Calculated properties

As measured, bulk ZrSSe (alloy, P-3m1) has a band gap of 1.32 eV (optical absorption). We ran HSE06@PBE on a sheet of ZrSSe (C2/m) (2 layers) and found that its calculated band gap is 1.61 eV.

In experiments on bulk LiTaO3 (R3c), the band gap is 4.7 eV. When a (11-20) slab of ferroelectric LiTaO3 (R3c) (d_slab = 7.7 Å) is calculated with r2SCAN+D3(BJ), the calculated band gap is 3.59 eV.

We ran GGA-PBE on a 2D form of PtTeSe and found that its calculated band gap is 1.02 eV.

We ran HSE06@PBE on SrI2 (Pnma) and found that its calculated band gap is 4.71 eV.